First-principles data

* (001) rutile SnO2 surface (P42/mnm), film 4.8 angstroms in thickness: DFT (LDA) (remark: doubtful: it includes the strain energy of another functional's geometry) surface energy 2.40 J/m2
* MoVTiHfO8 (P2): DFT-r2SCAN calculated band gap 0.00 eV
* (010) PdTiSi2 surface (Pmc21), film 4.8 angstroms in thickness: DFT-PBEsol electron affinity 4.57 eV
* Ta3WGe4Si4 (Cm): MACE-MPA-0 (machine-learned potential) shear modulus (Hill average) 115.1 GPa, Young's modulus (Hill average) 283.4 GPa, highest zone-centre vibration of the computed cell 323.8 cm⁻¹, energy of mixing from WGeSi and TaGeSi in the Cm structure 0.521 meV/atom, Poisson's ratio (Hill average) 0.231, longitudinal speed of sound in a polycrystal 5.653 km/s
* D019 GaTi3, manganese at the titanium position, 1 of 18 replaced: DFT-r2SCAN (remark: doubtful: the moment doesn't fit the electron count, so bands are partly filled on this k-mesh) net spin moment of the cell 1.79 μB, largest spin moment on one atom 3.513 μB
* β-TiBr3 (P63/mcm): DFT-PBE density of states within about 0.4 eV of the Fermi level 0.505 states/eV per atom, spin polarisation near the Fermi level 22.68 %, largest spin moment on one atom 0.107 μB
* (0001) Cu3InO2 surface (R-3m), film 9.7 angstroms in thickness: PBE+U (remark: doubtful: it includes the strain energy of another functional's geometry) surface energy 0.23 J/m2
* Rh (Fm-3m), (110) surface, 10.7 Å film: DFT-PBEsol work function 4.66 eV [measured: work function = 4.8 eV ((110) face)]
* (100) AlSc3N4 surface (I4/mmm), film 11.0 angstroms in thickness: DFT-r2SCAN (remark: doubtful: it includes the strain energy of another functional's geometry) surface energy 1.20 J/m2
* Co, slab model of the (111) surface, approximately 8 Å thick, with Ru on the outermost Co sites: DFT-PBE magnetic moment 0.56 μB/atom
* WMoSi4 (C2/m), (100) surface, 7.8 Å film: DFT-PBE work function 4.39 eV
* NiIn4 (Ccce), (110) surface, 5.6 Å film: DFT-PBE density of states within about 0.2 eV of the Fermi level 0.674 states/eV per atom
* W2Ta3C5 (Immm): PET-MAD-S 1.6 (machine-learned potential) formation energy -0.35 eV/atom
* Zn3MgF8 (Immm), neutral fluorine-site vacancy (site 1 of 3), 36 atoms per supercell: DFT-r2SCAN net spin moment of the cell 1 μB, largest spin moment on one atom 0.050 μB
* (100) TiGeSb surface (P4/nmm), film 5.5 angstroms in thickness: DFT-PBEsol work function 4.33 eV
* YCl (R-3m), 2D slab, thickness of 2 layers: r²SCAN+D3(BJ) density of states within about 0.2 eV of the Fermi level 1.806 states/eV per atom
* (110) zinc-blende ZnSe surface, film 15.9 angstroms in thickness: DFT-PBEsol ionization potential 5.65 eV [measured: ionisation energy = 6.82 eV ((110) face)]
* ZrPI (P3m1), 2D slab, thickness of 2 layers: DFT-HSE06 (remark: doubtful) electron affinity 5.99 eV
* W3In (Fm-3m): DFT-PBE volume 17.2 Å³/atom
* TiCs2PS (P2/m), germanium at the phosphorus position, 1 of 5 replaced: DFT-PBE density of states within about 0.4 eV of the Fermi level 0.607 states/eV per atom, spin polarisation near the Fermi level 41.45 %, net spin moment of the cell 6.013 μB, largest spin moment on one atom 0.976 μB
* AuBr (P42/ncm), 2D slab, 1-layer-thick film: PBE+D3(BJ) cleavage energy 0.30 J/m2
* Al2CuS4 (R3m): vdW-DF-cx calculated band gap 0.00 eV
* Hf2GeSiO8 (I-4), neutral silicon-on-hafnium antisite defect (site 1 of 2), 24 atoms per supercell: HSE06@PBE calculated widest gap near the Fermi level 4.426 eV, calculated gap between filled and empty levels 4.426 eV
* IrPd (R-3m), (10-11) surface, 7.1 Å film: DFT-PBE work function 5.06 eV
* (110) Zn2CuNi surface (Pmmm), film 8.3 angstroms in thickness: DFT-PBEsol surface energy 1.46 J/m2
* TiKRbCl6 (F-43m): DFT-r2SCAN formation energy -2.09 eV/atom
* Bi2Te3 (R-3m), 2D slab, thickness of 2 layers: HSE06@PBE electron affinity 4.24 eV [measured: Bi2Te3 (R-3m): electron affinity = 5.2 eV]
* (11-20) CuCo surface (R-3m), film 6.1 angstroms in thickness: DFT-PBEsol mean distance to the nearest neighbour 2.368 Å, distance between the film's outermost nuclei 4.905 Å, shortest distance between two atoms 2.275 Å
* SnTiCu (P63mc): PET-OMat-S (machine-learned potential) formation energy -0.22 eV/atom
* (100) TaSiAs surface (P4/nmm), film 5.2 angstroms in thickness: DFT-PBEsol surface energy 2.24 J/m2
* (001) Pd2Pt3 surface (C2/m), film 8.7 angstroms in thickness: DFT-PBEsol work function 5.02 eV
* SnZnSe2 (R3m), sheet, 3 layers: PBE+D3(BJ) (remark: doubtful) electron affinity 3.98 eV